We ran HSE on CsKCuBrCl6 [I-4m2, no. 119] (remark: doubtful: the cell may not be fully relaxed) and found that its mean atomic volume is 31.0 Å³/atom.
We ran GGA-PBEsol on TiFeO3 [R-3c] (remark: not the ground state) and found that its mean atomic volume is 10.3 Å³/atom. Experiment gives TiFeO3 (R-3) a volume of 10.53 Å³/atom (diffraction).
When TiSn [P63/mmc, no. 194] is calculated with r²SCAN, the mean atomic volume is 27.0 Å³/atom.
When CoAlCl6 [C2/m, no. 12] is calculated with rev-vdW-DF2, the mean atomic volume is 21.0 Å³/atom.